DFT results

Formula & Symmetry & Case & experimental value & Theory & Remark & Result \\
\hline
Ni$_2$LaAs$_2$ & Cmme & Ni-site Cr (4-fold site), 1 in 12 & - & PBEsol & - & lattice parameter along the a axis 5.943 angstrom; unit-cell parameter b 5.963 angstrom; lattice constant c 9.433 angstrom; average distance from the dopant site to its 4 nearest neighbors 2.466 angstrom; relative variation of the volume per atom 0.765 % \\
S & Pm-3m & - & S (octahedral (orthorhombic), Fddd): density = 2.07 g/cm³ (273 K) & PBEsol & - & lattice parameter along the a axis 2.542 angstrom; theoretical density 3.240 g cm⁻³; average nearest-neighbor distance ⟨d$_{NN}$⟩ 2.542 angstrom; average distance from S to its 6 nearest neighbors 2.542 angstrom \\
Bi$_3$Tl$_2$Pt$_4$I$_3$ & Cm & - & - & r²SCAN+D3(BJ) & - & lattice parameter along the a axis 14.42 angstrom; unit-cell parameter b 7.941 angstrom; lattice constant c 5.982 angstrom; theoretical density 10.66 g cm⁻³; average nearest-neighbor distance ⟨d$_{NN}$⟩ 2.756 angstrom; angle between the a and c axes of the conventional cell 91.46 deg \\
CuAu-ordered AlGaN$_2$ & - & Al-site Mg, 1 in 8 & - & PBE & - & lattice parameter along the a axis 3.184 angstrom; lattice constant c 4.480 angstrom; average distance from the dopant site to its 4 nearest neighbors 2.057 angstrom; relative variation of the volume per atom 1.446 % \\
MoCrCN & P3m1 & - & - & PBE & doubtful & lattice parameter along the a axis 2.812 angstrom; lattice constant c 5.439 angstrom; theoretical density 7.758 g cm⁻³; average nearest-neighbor distance ⟨d$_{NN}$⟩ 2.086 angstrom; shortest interatomic distance 2.049 angstrom \\
TaN & P-6m2 & Ta-site W, under -2.4% of biaxial strain in the (0001) plane, 1 in 18 & - & PBEsol & - & lattice parameter along the a axis 2.854 angstrom; lattice constant c 2.893 angstrom; average distance from the dopant site to its 6 nearest neighbors 2.175 angstrom; relative variation of the volume per atom -0.196 % \\
PtCuAl3 & P3m1 & - & - & PBE & - & lattice parameter along the a axis 4.238 angstrom; lattice constant c 5.075 angstrom \\
Al$_6$NbTi & P4/mmm & Al-site Zn (next to 8 Al and 4 Nb), 1 in 24 & - & r2SCAN & - & lattice parameter along the a axis 3.822 angstrom; lattice constant c 8.589 angstrom; average distance from the dopant site to its 12 nearest neighbors 2.819 angstrom; relative variation of the volume per atom 0.029 % \\
AlGaInP$_3$ & P3m1 & In-site Cd, 1 in 4 & - & PBE & - & lattice parameter along the a axis 3.969 angstrom; lattice constant c 9.908 angstrom; average distance from the dopant site to its 4 nearest neighbors 2.532 angstrom; relative variation of the volume per atom -0.478 % \\
Na$_4$Br$_3$Cl & Pm-3m & - & - & PBE & - & lattice parameter along the a axis 5.966 angstrom \\
HfSiC$_2$ & P3m1 & C-site P (next to 1 Si), 1 in 16 & - & r2SCAN & - & lattice parameter along the a axis 3.339 angstrom; lattice constant c 11.19 angstrom; mean distance between the dopant and the closest atom 2.156 angstrom; relative variation of the volume per atom 3.272 % \\
thortveitite-type V$_2$Mn$_2$O$_7$ & - & - & a = 6.713, b = 8.725, c = 4.969 Å (beta, monoclinic, diffraction, on the paper's own axes), density = 3.8 g/cm³ (thortveitite type, X-ray) & PBE & - & lattice parameter along the a axis 6.429 angstrom; unit-cell parameter b 8.757 angstrom; lattice constant c 5.057 angstrom; theoretical density 3.867 g cm⁻³; average nearest-neighbor distance ⟨d$_{NN}$⟩ 1.805 angstrom; angle between the a and c axes of the conventional cell 102.4 deg \\